| formula | space group | case | theory | remark | result | expt. |
|---|---|---|---|---|---|---|
| BaBiO<sub>2</sub>Br | I4mm | lattice fixed to that of BaBiO<sub>2</sub>I | PBEsol | - | static k value 23 | - |
| LiGaC | F-43m | - | PET-OMat-S+D3(BJ) (machine-learned potential) | - | polycrystalline longitudinal elastic wave velocity v<sub>l</sub> 7.628 km/s; v<sub>t</sub> (polycrystal) 5.066 km/s; Debye temperature from elastic constants 767.6 K | - |
| Mo<sub>2</sub>RuRh<sub>3</sub>Si<sub>2</sub> | I4mm | - | MS-PBEl | - | formation energy per atom -0.5 eV per atom | - |
| ZrSiSb<sub>2</sub> | Amm2 | - | LDA | - | cell volume per atom 21 Å^3/atom | - |
| Al<sub>4</sub>N<sub>3</sub>P | Pm | - | PET-OMAD-S (machine-learned potential) | - | lowest zone-center optical phonon frequency (negative if imaginary) 159.5 cm⁻¹ | - |
| Ca6HfSe2S6 | Fm-3m | - | HISS+SOC | - | calculated minimum direct energy gap 3.635 eV | - |
| B19 TiAu | - | under biaxial strain of +1% in the (001) plane | HSE06 | - | spin polarisation near the Fermi level -20.68 %; largest local spin magnetic moment μ<sub>spin</sub> 1.122 μ_B; strain energy per atom 2.450 meV atom⁻¹; mean in-plane stress (negative in compression) 2.077 GPa | unstrained TiAu (orthorhombic Pmma): ordered moment = 0.15 μB (for Ti, neutron diffraction) |
| Mg<sub>4</sub>SSe<sub>3</sub> | Pm-3m | - | PBEsol | - | cell volume per atom 20 Å^3/atom | - |
| Si<sub>5</sub>Ge<sub>3</sub>Sn<sub>2</sub> | R3m | at p = 1 GPa | HSE06 | doubtful | calculated bandgap energy 0.3 eV | - |
| W8NbMo | P-1 | -4.5% biaxial strain in the (001) plane, other dimensions held | PET-OMAD-S (machine-learned potential) | - | lowest zone-center optical phonon frequency (negative if imaginary) 148.4 cm⁻¹ | - |
| Ag<sub>3</sub>CuIn<sub>2</sub> | Pm | - | r2SCAN | - | cell volume per atom 18 Å^3/atom | - |
| ScZrRh2 | P4/mmm | - | MACE-MPA-0 (machine-learned potential) | - | cell volume per atom 17 Å^3/atom | - |
| Mg<sub>4</sub>LaGa<sub>3</sub> | P4/mmm | - | HSE06 | - | cell volume per atom 23 Å^3/atom | - |
| cubic perovskite BaCrO3 | Pm-3m | - | SCAN | not the ground state | net magnetization 0.4 μB per atom | - |
| Sr<sub>4</sub>MgCdP<sub>2</sub>As<sub>2</sub> | Pm | - | r2SCANh | - | calculated minimum direct energy gap 1.764 eV | - |
| Mn2AlIn | P4/mmm | - | PBEsol+DMFT | - | largest long-lived d-shell local moment in the paramagnetic state 3.184 μ_B; max. instantaneous d moment 3.406 μ_B | - |
| ZnSb<sub>2</sub> | Pna2<sub>1</sub> | - | HSE06 | - | calculated bandgap energy 1.3 eV | - |
| BaAuZn<sub>2</sub>Si | I4mm | - | HSE06 | - | electronic density of states near the Fermi level (within about 0.2 eV) 0.313 states/eV per atom | - |
| TaPt<sub>8</sub> | I4/mmm | - | SevenNet-0 (machine-learned potential) | - | formation energy per atom -0.4 eV per atom | - |
| TiTaAl<sub>6</sub> | C2/m | - | PET-OMAD-S (machine-learned potential) | without LO-TO splitting | highest-frequency Γ mode without LO–TO splitting 341 cm⁻¹ | - |
| Cd3Sn3Se5Te | P3m1 | - | r2SCAN | - | electron effective mass m* 0.81 mₑ | - |
| LaIn<sub>2</sub>BiTe<sub>4</sub> | P2/m | - | HSE06 | - | calculated bandgap energy 0.0 eV | - |
| RbTlPdF<sub>3</sub>Br | Pm | under biaxial strain of -2% in the (001) plane | HSE06 | - | calculated minimum direct energy gap 2.844 eV | - |
| TiCo<sub>2</sub>In | Fm-3m | - | LDA | - | net magnetization 0.2 μB per atom | - |
| Rh<sub>2</sub>Co<sub>3</sub>Ni | C2/m | -1% uniaxial strain parallel to [001] | PBEsol+DMFT | - | largest long-lived d-shell local moment in the paramagnetic state 0.982 μ_B; max. instantaneous d moment 1.708 μ_B; ratio of the quasiparticle effective mass to the band mass 2.219 | - |
| Li<sub>4</sub>In<sub>3</sub>Ga | P4/mmm | lattice fixed to that of Mg<sub>4</sub>In<sub>3</sub>Ga | HSE03 | - | electronic density of states near the Fermi level (within about 0.2 eV) 0.367 states/eV per atom | - |
| GePbS<sub>4</sub> | I-4 | - | PBEsol | - | electron effective mass m* 0.27 mₑ | - |
| Sr<sub>4</sub>Te<sub>3</sub> | R-3m | uniaxially strained by +2% along [11-20], zero transverse strain | r2SCAN | without LO-TO splitting | highest-frequency Γ mode without LO–TO splitting 147 cm⁻¹ | - |
| BAlAs<sub>2</sub> | Pmm2 | (001) in-plane biaxial strain of +3%, no out-of-plane cell relaxation | LDA | doubtful: the gap is so narrow that the bands may be crossed or inverted | calculated minimum direct energy gap 0.058 eV | - |
| MoZr2Se3Te3 | Cm | - | r2SCAN+rVV10 | not the ground state | mean distance d<sub>avg</sub> of the 6 nearest atoms from the Mo site 2.687 Å | - |
| Ca<sub>2</sub>AuBi | Fm-3m | under biaxial strain of -1.5% in the (001) plane | HSE06 | - | strain energy per atom 4.225 meV atom⁻¹; mean in-plane stress (negative in compression) -1.669 GPa | - |
| Pd<sub>2</sub>Ni<sub>4</sub>ZnCd<sub>5</sub> | I4/mmm | at p = 6 GPa | r2SCAN-L | - | cell volume per atom 15 Å^3/atom | - |